First-principles data

When MgSc2S4 (Fd-3m) is measured, the band gap is 3.0 eV (powder, 300 K, optical).
Q: What does DFT (r2SCAN) give for magnesium scandium sulfide (Pnma)?
A: The theoretical Eg^dir is 2.08 eV.

Task: estimate the hybrid DFT (HSE06) result for LiSrAuS2 (P2/c).
Answer: theoretical Eg^dir 3.36 eV, theoretical band gap in the presence of spin-orbit coupling 2.90 eV and theoretical spin-orbit-corrected direct band-gap energy 3.23 eV

Q: What does GW (G0W0 from HSE06) give for ordered InSb0.75As0.25 (P-43m)?
A: The theoretical Eg^dir is 0.25 eV, the quasiparticle residue at the top of the valence band is 0.75 and the Z(CBM) is 0.77.

Q: What does hybrid DFT (HSE06) give for AgBi2SbO6 (R3)?
A: The theoretical Eg^dir is 3.99 eV, the theoretical band gap in the presence of spin-orbit coupling is 3.27 eV and the theoretical spin-orbit-corrected direct band-gap energy is 3.43 eV.

Q: What does r²SCAN+rVV10 give for C18H18O4 (P-1)?
A: The theoretical Eg^dir is 3.23 eV.

Task: estimate the hybrid DFT (HSE06) result for NaCr(SO4)2 (P-3).
Answer: theoretical Eg^dir 5.08 eV

Task: estimate the r²SCAN+rVV10 result for Rb2PbMgCl6 (Fm-3m).
Answer: theoretical Eg^dir 4.64 eV and theoretical band gap in the presence of spin-orbit coupling 3.73 eV

Task: estimate the hybrid DFT (HSE06) result for CsMgAuS2 (Cmme).
Answer: theoretical Eg^dir 2.90 eV, theoretical band gap in the presence of spin-orbit coupling 2.71 eV and theoretical spin-orbit-corrected direct band-gap energy 2.71 eV

Task: estimate the hybrid DFT (HSE06) result for YAl6Si18O2N30 (P1).
Answer: theoretical Eg^dir 1.10 eV

Task: estimate the hybrid DFT (HSE06) result for Sr3GaSb3 (Cmce).
Answer: theoretical Eg^dir 0.56 eV, theoretical band gap in the presence of spin-orbit coupling 0.34 eV and theoretical spin-orbit-corrected direct band-gap energy 0.34 eV

Q: What does hybrid DFT (HSE06) give for K2LiIrF6 (Fm-3m)?
A: The theoretical Eg^dir is 4.60 eV, the theoretical band gap in the presence of spin-orbit coupling is 4.33 eV and the theoretical spin-orbit-corrected direct band-gap energy is 4.33 eV.

Task: estimate the hybrid DFT (HSE06) result for RbPu2Br5 (I4/mcm).
Answer: theoretical Eg^dir 0.79 eV

Q: What does r²SCAN+rVV10 give for C12H16K2MgN12O16 (C2/m)?
A: The theoretical Eg^dir is 5.02 eV.

Task: estimate the hybrid DFT (HSE06) result for NaNpF6 (Fm-3m).
Answer: theoretical Eg^dir 3.50 eV

Task: estimate the hybrid DFT (HSE06) result for YScGeO5 (C2/c).
Answer: theoretical Eg^dir 5.35 eV and theoretical band gap in the presence of spin-orbit coupling 5.36 eV

Task: estimate the DFT (r2SCAN) result for Ba3(CO3)Cl4 (Pnma).
Answer: theoretical Eg^dir 5.40 eV